| compound | space group | system | functional | remark | result | measured |
|---|---|---|---|---|---|---|
| BiCu16Zn7AlSi7Te32 | Cm | (11-1) surface | DFT-r2SCAN | - | surface energy 0.33 J/m2 | - |
| tetragonal Zr₂WCd₂ | I4/mmm, tetragonal | (001) surface, slab: large | RPBE | - | adsorption energy of H by RPBE 0.00 eV; adsorption energy of N by RPBE 0.20 eV; adsorption energy of H less that of N by RPBE -0.21 eV | - |
| monoclinic MgAl₂Si₁₀O₂₄ | Cm, monoclinic | - | DFT-r2SCAN | - | shear modulus 18 GPa; Young's modulus 48 GPa | - |
| orthorhombic Ag₂HfI₆ | Fdd2, orthorhombic | - | r2SCAN+rVV10 | - | computed band gap 1.75 eV | - |
| tetragonal RaNiC₂ | P4/nmm, tetragonal | - | r2SCAN+rVV10 | - | shear modulus 22 GPa; Young's modulus 58 GPa | - |
| hexagonal Pt₂InSb | P6̄m2, hexagonal | - | DFT-r2SCAN | - | density 12.76 g/cm³; energy above competing phases -1 meV/atom; cohesive energy 4.65 eV/atom; states at Fermi level 0.36 per eV per atom | - |
| rhombohedral CsK₂Bi₂Ta₃O₁₂ | R3̄m, rhombohedral | - | DFT-r2SCAN | - | density 5.92 g/cm³; energy above competing phases 105 meV/atom; cohesive energy 5.64 eV/atom | - |
| monoclinic La₂AlGeO₆ | C2/m, monoclinic | - | DFT-r2SCAN | - | largest atomic moment 0.20 μB; magnetisation 0.00 T; size of the spin polarisation at Fermi level 0.00 %; lead of parallel spins over the best other order -35 meV per magnetic atom | - |
| ZnVReO7 | P-3 | - | r2SCAN+rVV10 | - | magnetic moment 0.00 μB/atom | - |
| orthorhombic yttrium indium oxide | - | (121) surface | DFT-r2SCAN | - | ionization potential 6.28 eV | - |
| triclinic sodium teflate | P1, triclinic | - | an optimally tuned hybrid (PBE-based, with a spin-orbit correction) | - | computed excess of the least direct gap over the band gap, by the optimally tuned hybrid 0.00 eV | - |
| chromium germanium carbide MAX phase | - | - | DFT-r2SCAN | - | volume 11.9 Å³/atom | - |
| orthorhombic Zn₆In₅GaAs₆Te₆ | Pmm2, orthorhombic | (100) surface | r2SCAN+rVV10 | - | surface energy 0.62 J/m2 | - |
| hexagonal Pr₄Th₆H₆Se₁₅ | P6₃/m, hexagonal | - | DFT-HSE06 | 4f levels left out | computed band gap 1.88 eV | - |
| Ni2Cu3Bi | P4/nmm | (001) surface, slab: large | BEEF-vdW, on RPBE's structures | - | adsorption energy of H by BEEF-vdW -0.09 eV; adsorption energy of S by BEEF-vdW 0.49 eV; adsorption energy of H less that of S by BEEF-vdW -0.58 eV | - |
| cubic LiPd₃ | Pm3̄m, cubic | - | DFT-r2SCAN | - | magnetic moment 0.00 μB/atom | - |
| monoclinic ordered Mg₀.₅Cd₀.₅GeN₂ | P2₁, monoclinic | - | HSE06+D3 | - | computed band gap 3.21 eV | - |
| MgIn2SiP4 | I-42m | (211) surface | r2SCAN+rVV10 | - | surface energy 1.04 J/m2 | - |
| monoclinic AgCuSiS₃ | Cc, monoclinic | - | DFT-HSE06 | - | formation energy -0.51 eV/atom | - |
| hexagonal niobium mononitride | P6̄2m, hexagonal | (101̄1) surface | the study of adsorption in HSE06+D4 (starting from r2SCAN's structures) | - | adsorption energy of H by HSE06+D4 -1.04 eV | - |
| tetragonal Cu₄SiP₁₁ | P4̄, tetragonal | (113) surface | DFT-r2SCAN | - | surface energy 0.79 J/m2 | - |
| Pb8Tb18I18Cl | P-3m1 | - | r2SCAN+rVV10 | - | bulk modulus 25 GPa | - |
| tetragonal ordered Na₀.₅Li₀.₅CaLuSiO₄F₂ | I4₁/acd, tetragonal | - | DFT-r2SCAN | - | density 4.83 g/cm³; cohesive energy 6.02 eV/atom | - |
| trigonal barium hexathiohypodiphosphate | P3̄m1, trigonal | - | DFT-HSE06 | - | computed band gap 2.68 eV | Ba2P2S6 (P21/c): band gap 4.3 eV (powder, 295 K, UV-vis diffuse reflectance) |